Crystal; Symmetry; Case; Theory; Remark; Result; experimental value
SrAl2Si2; No. 164; at 1 GPa; r2SCAN meta-GGA; -; "cell parameter a 4.170 Å; unit-cell parameter c 7.395 Å; calculated density 2.949 g/cc; mean NN distance 2.645 Å; minimum distance from Si to its nearest neighbors 2.516 Å; distance from silicon to the furthest atom in its first coordination sphere 2.567 Å"; SrAl2Si2 (trigonal CaAl2Si2-type, P-3m1) at ambient pressure: a = 4.19, c = 7.429 Å (powder XRD)
In2Ga2SeTe3; No. 42; -1.5% biaxial strain in the (100) plane; r2SCAN meta-GGA; doubtful: the gap is so narrow that the bands may be inverted; electron effective mass 0.20 mₑ; -
GeSi3O8; No. 10; +2% biaxial strain in the (010) plane; DFT (PBEsol); -; V/N 8.5 A^3/atom; -
HfZrSi2O8; No. 47; -; mBJ; -; theoretical band gap 3.37 eV; -
Sc2InB3N6; Amm2; -; PET-MAD-S 1.6 (machine-learned potential); -; ΔH_f -0.25 eV atom⁻¹; -
Cd4Se3S; No. 221; -; WC; doubtful; N(E) within ~0.2 eV of E_F 0.156 states/eV per atom; -
Ba2Hf2O5S; Pmmm; at 9 GPa; DFT (PBEsol); -; theoretical lowest direct band-gap energy E_dir 2.097 eV; -
rutile (TiO2); -; -; PBEsol0; -; theoretical lowest direct band-gap energy E_dir 4.037 eV; smallest direct gap = 3.2 eV (rutile)
Pd5AlI2; -; two-dimensional structure; MACE-MPA-0 (machine-learned potential); -; lowest zone-center optical phonon frequency (negative if imaginary) 56.34 cm^-1; -
AlB2N2P; No. 8; -1.5% uniaxial strain along [001], other dimensions held; PBE+D3(BJ); -; "mean NN distance 1.586 Å; minimum distance from Al to its nearest neighbors 1.786 Å"; -
InGaSe2; No. 160; +3% biaxial strain in the (0001) plane, other dimensions held; HSE06@PBE; doubtful: the step to a band edge, which was taken from another method's bands, may not hold here; theoretical band gap 0.00 eV; -
Cd5Hg2SeTe6; Imm2; +3% biaxial strain in the (001) plane, other dimensions held; r2SCAN meta-GGA; -; theoretical band gap 0.42 eV; -
HfSSe; P2/m; -3% biaxial strain in the (100) plane; PBE+D3(BJ); -; ⟨σ_∥⟩ (tension positive) -5.199 GPa; -
InGaPAs; No. 160; -1% biaxial strain in the (0001) plane; PET-OMat-S (machine-learned potential); -; lowest zone-center optical phonon frequency (negative if imaginary) 53.02 cm^-1; -
HgGeNAs; No. 156; on the lattice of HgSiNAs; B3LYP; -; theoretical band gap 0.00 eV; -
In2GaSb2As; No. 156; -; SevenNet-0 (machine-learned potential); -; C44 12.80 GPa; -
TiGeSi2O8; P3m1; -; MACE-MPA-0 (machine-learned potential); -; ΔH_f -2.65 eV atom⁻¹; -
NbTaC2; No. 160; -; PET-OMAD-S (machine-learned potential); without LO-TO splitting; maximum zone-center phonon frequency (no LO-TO splitting) 655 cm^-1; -
NaBaF3; No. 221; -; DFT (PBEsol); -; "calculated density 4.846 g/cc; mean NN distance 2.278 Å; cell parameter a 4.207 Å; average distance from the Na site to its 6 nearest neighbors 2.104 Å"; -
Ti2Mo2C3Si; No. 194; -0.8% biaxial strain in the (0001) plane; DFT-LDA; -; theoretical band gap 0.00 eV; -
Mo4SeTe7; P3m1; +0.5% uniaxial strain along [1-100]; rev-vdW-DF2; -; "harmonic mean of the directional hole effective masses 1.424 mₑ; E_strain 0.202 meV per atom; tension-positive uniaxial stress 0.578 GPa"; -
W2TaS5Se; -; two-dimensional structure; r2SCAN+rVV10; doubtful; vacuum work function 5.62 eV; -
AuCuSn2; No. 164; -; DFT (PBE); without LO-TO splitting; maximum zone-center phonon frequency (no LO-TO splitting) 207 cm^-1; -
Ga8PAs7; No. 8; -; DFT (PBE); -; "minimum distance from As to its nearest neighbors 2.477 Å; distance from arsenic to the furthest atom in its first coordination sphere 2.498 Å"; -
PtAgRhAl; No. 47; -; SCAN; -; "N(E) within ~0.2 eV of E_F 0.746 states/eV per atom; ⟨v_F⟩ 3.625 10⁵ m/s"; -
CoPdNiSi6; No. 44; +0.8% uniaxial strain along [010]; DFT (PBEsol); -; "N(E) within ~0.2 eV of E_F 0.177 states/eV per atom; E_strain 0.251 meV per atom; tension-positive uniaxial stress 0.786 GPa"; -
TaNbN2; No. 44; -; PET-MAD-S 1.6 (machine-learned potential); -; bulk modulus 292 GPa; -
Ge3Si; No. 187; +1.5% uniaxial strain along [0001]; PET-OMAD-S (machine-learned potential); without LO-TO splitting; maximum zone-center phonon frequency (no LO-TO splitting) 385 cm^-1; -
RbAuSe; No. 63; +3% biaxial strain in the (001) plane; HSE06@PBE; -; theoretical band gap 2.57 eV; -
Mg4GeSiO8; No. 216; -; DFT (PBEsol); without LO-TO splitting; maximum zone-center phonon frequency (no LO-TO splitting) 779 cm^-1; -
Cr2O3; R-3c; at 2.5 GPa; PET-OMat-S (machine-learned potential); -; V/N 10.2 A^3/atom; Cr2O3 (R-3c) at ambient pressure: volume = 9.64 Å³/atom (diffraction)
Bi3MnWO9; P21; -; r2SCAN meta-GGA; -; net spin moment 0.29 Bohr magnetons per atom; -